First-principles data

We ran G0W0 with spin-orbit coupling on SnHgAg₂Te₃S in Cm, no. 8 and found that its calculated band gap is 0.29 eV.
We ran HSE06 hybrid DFT on ScCu₃Se₃ in R-3, no. 148 and found that its calculated band gap is 1.68 eV.
We ran HSE06 hybrid DFT on RbGeI3 in Pm-3m and found that its calculated band gap is 0.77 eV.
We ran HSE06+D3 on C22F14 in C2/m and found that its calculated band gap is 3.08 eV. In the lab, C22F14 (P21/c) shows a band gap of 2.5 eV (film, 10 nm).
We ran HSE06 hybrid DFT on Cu₂CaO₂ in I4₁/amd, no. 141 and found that its calculated band gap is 2.68 eV.
We ran HSE06 hybrid DFT on Zn₃Te₂S in P3m1, no. 156 and found that its calculated band gap is 1.37 eV.
When Cu2GaBO4 in I-4 is calculated with r2SCAN meta-GGA, the calculated band gap is 0.00 eV.
When ScBiO₄ in Cmmm, no. 65 is calculated with HSE06 hybrid DFT, the calculated band gap is 1.75 eV.
We ran TASK on TiO₅S in Pnma, no. 62 and found that its calculated band gap is 2.98 eV.
We ran HSE06 hybrid DFT on Bi₂Pb₂Po₂S₃ in P-3m1, no. 164 and found that its calculated band gap is 0.64 eV.
When ScRbTe₂ in R-3m, no. 166 is calculated with GW (G₀W₀@r²SCAN), the calculated band gap is 2.15 eV.
We ran r2SCAN meta-GGA on β-Si3N4 in P63/m and found that its calculated band gap is 4.99 eV. In the lab, Si3N4 (amorphous) shows a band gap of 5.0 eV (298 K).
When Sc₂TeS₂ in Fddd, no. 70 is calculated with HSE06 hybrid DFT, the calculated band gap is 0.68 eV.
We ran HSE06 hybrid DFT on Bi2Ge3Se6 in R-3m and found that its calculated band gap is 0.65 eV.
When Sc₅Se₂ in C2/c, no. 15 is calculated with r2SCAN meta-GGA, the calculated band gap is 0.00 eV.
When 3R-InAgO₂ is calculated with HSE06 hybrid DFT, the calculated band gap is 1.62 eV. Measurements on it find a band gap of 1.92 eV (α, delafossite).